First-principles data

- CuMnO2 in C2/m: WC (remark: not the ground state) total magnetic moment per atom 0.99 μB per atom
- orthorhombic SiS2, (001) in-plane biaxial strain of +2.4%: r²SCAN+D4 atomic volume 25.8 Å³/atom [experiment: unstrained SiS2 (Ibam): volume = 24.65 Å³/atom (diffraction)]
- L21 NbRu2Al: PW91 enthalpy of formation -0.65 eV atom⁻¹
- monoclinic Hf2Ti2CN3 in Cm, no. 8: PET-MAD-S 1.6 (machine-learned potential) Hill-averaged shear modulus G_H 159.0 GPa, Hill-averaged Young's modulus 389.6 GPa, isotropic Poisson ratio (VRH) 0.225, speed of sound (longitudinal, polycrystalline) 6.788 km s⁻¹, speed of sound (shear waves, polycrystal) 4.044 km s⁻¹, Debye characteristic temperature from elastic data 602.7 K
- Sn4S5Se3, 2D form, uniaxial strain ε_yy = +1%, y in-plane and ⊥ shortest lattice vector: PW91 theoretical bandgap energy 1.04 eV
- TiIn in P4/mmm, -0.75% uniaxial strain along [100]: DFT (PBEsol) atomic volume 18.3 Å³/atom
- orthorhombic NbTaSi4 in Pmma, no. 51: SevenNet-0 (machine-learned potential) Hill-averaged shear modulus G_H 46.22 GPa, Hill-averaged Young's modulus 126.8 GPa
- hexagonal Na3Sb in P63/mmc, +0.8% biaxial strain in the (0001) plane: DFT (PBEsol) unit-cell edge length a 5.358 Å, c 9.441 Å, calculated density 2.698 g/cm³, average nearest-neighbor distance 3.115 Å, d_min(Sb–first shell) 3.094 Å, longest Sb–neighbour distance in the first coordination sphere 3.475 Å [experiment: unstrained Na3Sb (Na3As type, P63/mmc): a = 5.355, c = 9.496 Å; unstrained Na3Sb (hexagonal, P63/mmc): density = 2.67 g/cm³ (calculated from crystal structure)]
- cubic LuCu5 in F-43m, no. 216, (001) in-plane biaxial strain of +2%: DFT-LDA density of states within about 0.2 eV of the Fermi energy 0.523 states/eV per atom
- monoclinic CuCrOS in Pm, no. 6, strained +3.6% in shear between [010] and [100]: DFT (PBEsol) total magnetic moment per atom 0.00 μB per atom
- Cu in Fm-3m: DFT (PBEsol) density of states within about 0.2 eV of the Fermi energy 0.299 states/eV per atom, Fermi-surface average of v_F 10.86 10⁵ m/s, Hill-averaged shear modulus G_H 60.02 GPa, Hill-averaged Young's modulus 160.9 GPa, C11 208.9 GPa, C12 147.4 GPa [experiment: shear modulus = 44 GPa (approximate), Young's modulus = 129.8 GPa (fcc), C11 = 168 GPa (fcc, single crystal, 298 K), C12 = 123 GPa (fcc, single crystal, 298 K)]
- rhombohedral InGaO3 in R3c, no. 161: DFT (PBEsol) lowest optical-branch frequency at the BZ center (negative for an imaginary mode) 133.2 1/cm
- Sb2Se2Te, 2D form, biaxially strained in plane by +3%: rev-vdW-DF2 (remark: doubtful) E_vac − E_CBM 3.99 eV
- hexagonal ScN in P6_3mc, no. 186, cell parameters taken from InN: RPBE lowest optical-branch frequency at the BZ center (negative for an imaginary mode) 166.9 1/cm
- Hf4SnGeSi2O16 in P-4m2, +0.75% biaxial strain in the (001) plane: DFT (PBE) average electron effective mass 0.69 m0
- orthorhombic TiVO4 in Cmmm, no. 65, cell parameters taken from TiNbO4: PBE+rVV10L total magnetic moment per atom 0.17 μB per atom